formula & space group & system & theory & remark & maximum local spin moment [Bohr magnetons] & measured \\
\hline
O$_8$Ti$_2$VW & Pmmm, no. 47 & with the lattice vectors of WNb$_2$VO$_8$ & PBE & doubtful & 1.326 & - \\
CrInO$_5$Sr$_2$ & Ima2, no. 46 & - & r2SCAN & - & 2.800 & - \\
cobalt(II) iodide (CoI$_2$) & C2/m, no. 12 & - & r²SCAN+rVV10 & doubtful: the cell's symmetry or starting geometry may have kept it from a lower structure & 2.451 & - \\
Co4Cd8C & Fd-3m & - & PBE & - & 0.420 & - \\
AgCrF$_6$Zn & P4$_2$nm, no. 102 & - & r2SCAN & - & 2.880 & - \\
alpha-MnTe & P63/mmc & - & HSE06 & - & 4.383 & ordered moment 5 μB (NiAs type, for Mn) \\
Ba$_2$LaO$_6$Ru & R$\bar{3}$, no. 148 & - & PBE & - & 1.992 & Ba2LaO6Ru (P-1): ordered moment 1.96 μB (powder, for Ru, neutron diffraction) \\
Cl$_4$MnNi & Cmmm, no. 65 & - & PBE & - & 4.289 & - \\
LiMn$_2$NaO$_4$ & Pmm2, no. 25 & - & PBE & - & 3.609 & - \\
CrFeNb$_2$O$_8$ & Imm2, no. 44 & - & PBE+U & - & 4.300 & - \\
Sr3CoNb2O9 & C2 & - & PBE+U & - & 2.730 & - \\
tetragonal potassium chromium trifluoride & - & - & PBE & - & 3.763 & KCrF3 (C2/m): ordered moment 3.34 μB (for Cr, at 10 K, by neutron diffraction, on a polycrystal) \\
BaMnSb2 & I4/mmm & - & AM05 & - & 4.073 & ordered moment 3.95 μB (for Mn, at 4 K, by neutron diffraction, on a single crystal) \\
AgO$_8$V$_3$Y & P3m1, no. 156 & - & r2SCAN & - & 1.050 & - \\
CrCuO2 & R-3m & at 10 GPa & PBEsol & - & 2.326 & CrCuO2 (R-3m): ordered moment 2.8 μB (for Cr, give or take 0.2, the largest moment of an elliptical helix, at 5 K, by neutron diffraction, on a single crystal) \\
Cr$_6$Fe$_{11}$Zr$_2$ & R$\bar{3}$m, no. 166 & - & PBE & - & 1.930 & - \\